Simulation summary

Q: What does PBE give for B8CrMn (C2/m, No. 12)?
A: The magnetization M is 0.1 μB per atom.

Q: What does PBE give for SSe3SnZr (P3m1, No. 156) (-1% biaxial strain in the (0001) plane)?
A: The computed band-gap energy is 0.3 eV.

As measured, unstrained N4Si3 (beta, P63/m) has a highest zone-centre phonon of 1045 cm⁻¹ (ceramic, 300 K, micro-Raman).
Q: What does PBEsol give for willemite-II N4Si3 (-1% uniaxial strain along [111]) (remark: without LO-TO splitting)?
A: The highest-frequency Γ mode without LO–TO splitting is 930 1/cm.

Q: What does PBE give for Cr3FeZr2 (Amm2, No. 38)?
A: The lattice constant a is 8.089 Å, the unit-cell edge length b is 5.077 Å and the c-axis lattice parameter is 8.676 Å.

Q: What does PBEsol give for Cs2Te3 (Cmc21, No. 36)?
A: The electron band mass is 0.57 m₀.

Q: What does PBE give for CuO (P42/mmc, No. 131) (+1.6% biaxial strain in the (001) plane)?
A: The D(E) averaged from about 0.2 eV below to about 0.2 eV above E_F is 0.549 states/eV per atom, the ⟨v_F⟩ is 3.026 10⁵ m/s, the strain-induced change in total energy is 2.286 meV atom⁻¹ and the average in-plane stress (σ_xx + σ_yy)/2 (tensile > 0) is 2.861 GPa.

In the lab, unstrained YNi2B2C (I4/mmm) shows a band gap of 0 eV (a metal, no gap).
Task: estimate the PBE result for YNi2B2C (I4/mmm) (-2% biaxial strain in the (001) plane).
Answer: computed band-gap energy 0.0 eV

Q: What does MACE-MPA-0 (machine-learned potential) give for GeSi2 (C2/m, No. 12) (+1.2% uniaxial strain along [100]) (remark: without LO-TO splitting)?
A: The highest-frequency Γ mode without LO–TO splitting is 407 1/cm.

Q: What does r2SCAN+rVV10 give for LiAc4HgGe2 (R-3m)?
A: The D(E) averaged from about 0.2 eV below to about 0.2 eV above E_F is 0.852 states/eV per atom.

Experimentally, Ru2Si3 (P-4c2) has a band gap of 0.44 eV (high-temperature, thermal gap).
Task: estimate the HSE06@PBE result for tetragonal Ru2Si3 (P-4c2).
Answer: computed band-gap energy 0.8 eV

Q: What does SevenNet-l3i5 (machine-learned potential) give for ordered Mg0.5Zn0.5Se (P3m1, No. 156) (+1.5% uniaxial strain along [0001])?
A: The volume per atom is 26 Å3/atom.

Task: estimate the PBEsol result for L12 Pd3Pt.
Answer: volume per atom 15 Å3/atom

Q: What does PET-OMat-S (machine-learned potential) give for CeCo2Ga2 (I4/mmm, No. 139)?
A: The ΔH_f is -0.4 eV per atom.

Task: estimate the MACE-MPA-0 (machine-learned potential) result for NbO6Pb2Zr (P4/mmm, No. 123) (remark: without LO-TO splitting).
Answer: highest-frequency Γ mode without LO–TO splitting 615 1/cm

Task: estimate the PBE+D3(BJ) result for Al6As3P2Sb (Cm, No. 8) (+0.8% uniaxial strain along [001]).
Answer: electron band mass 0.17 m₀

Task: estimate the SCAN result for ordered W0.5Mo0.5Se2 (P21/m, No. 11) (remark: doubtful: it includes the strain energy of another functional's geometry).
Answer: ΔH_f -0.5 eV per atom

Task: estimate the LDA result for ordered Sn0.5Si1.5GeC (Pmm2, No. 25) (+1.6% biaxial strain in the (001) plane).
Answer: D(E) averaged from about 0.2 eV below to about 0.2 eV above E_F 0.230 states/eV per atom

Q: What does r²SCAN give for Li7O6Ta (R3, No. 146) (+0.5% biaxial strain in the (0001) plane)?
A: The direction-averaged hole mass m_h (harmonic mean) is 1.208 m₀.

Q: What does PBE give for FeCoNi2 (F-43m)?
A: The magnetization M is 1.4 μB per atom.

Q: What does PBEsol give for ordered HgS0.25Se0.75 (P3m1, No. 156) (+2.4% biaxial strain in the (0001) plane)?
A: The strain-induced change in total energy is 8.413 meV atom⁻¹ and the average in-plane stress (σ_xx + σ_yy)/2 (tensile > 0) is 1.993 GPa.

Task: estimate the PBE+D3(BJ) result for Cd5S6Zn (R3, No. 146).
Answer: electron band mass 0.14 m₀

Task: estimate the PET-OMat-S (machine-learned potential) result for C2Hf2SiZr (P3m1, No. 156) (-3.6% biaxial strain in the (0001) plane, other dimensions held).
Answer: strain-induced change in total energy 54.84 meV atom⁻¹ and average in-plane stress (σ_xx + σ_yy)/2 (tensile > 0) -17.71 GPa

As measured, CNiO3 (R-3c) has an ordered moment of 1.9 μB (for Ni, at 4.5 K, by neutron diffraction, on a powder).
Q: What does PBEsol give for calcite-type CNiO3 (-0.5% biaxial strain in the (0001) plane)?
A: The largest local spin magnetic moment μ_spin is 1.515 μ_B.

Task: estimate the PBEsol result for CoPtNi6Si8 (Pm) (at 5 GPa).
Answer: volume per atom 12 Å3/atom

Q: What does mBJ give for GeO6Si2 (C2, No. 5)?
A: The electron band mass is 0.64 m₀.

Task: estimate the LDA result for AgGaSSe (I212121, No. 24).
Answer: direction-averaged hole mass m_h (harmonic mean) 0.197 m₀

In experiments on Ba0.5Sr0.5TiO3 (alloy, Pm-3m), the optical gap is 3.05 eV (film, spin-coated at 5500 rpm on Si, annealed at 850 C, Tauc plot from reflectance).
Q: What does r²SCAN give for ordered Ba0.5Sr0.5TiO3 (Amm2, No. 38) (+3% biaxial strain in the (001) plane)?
A: The computed band-gap energy is 2.5 eV.

Q: What does PET-MAD-S 1.6 (machine-learned potential) give for HfS2 (Fd-3m, No. 227)?
A: The volume per atom is 23 Å3/atom.

Task: estimate the EAM (force field) result for ordered Mo0.5W0.5Co2 (F-43m, No. 216).
Answer: volume per atom 13 Å3/atom

Task: estimate the PBE+D3(BJ) result for hexagonal HgO (-1.5% biaxial strain in the (0001) plane) (remark: without LO-TO splitting).
Answer: highest-frequency Γ mode without LO–TO splitting 552 1/cm

Task: estimate the PET-OMat-S (machine-learned potential) result for C5Cr6 (C2/m, No. 12).
Answer: lowest zone-center optical phonon frequency (negative if imaginary) 174.8 1/cm

Q: What does PBE give for Ru11Pt (Pmm2) (+0.75% uniaxial strain along [100])?
A: The volume per atom is 14 Å3/atom.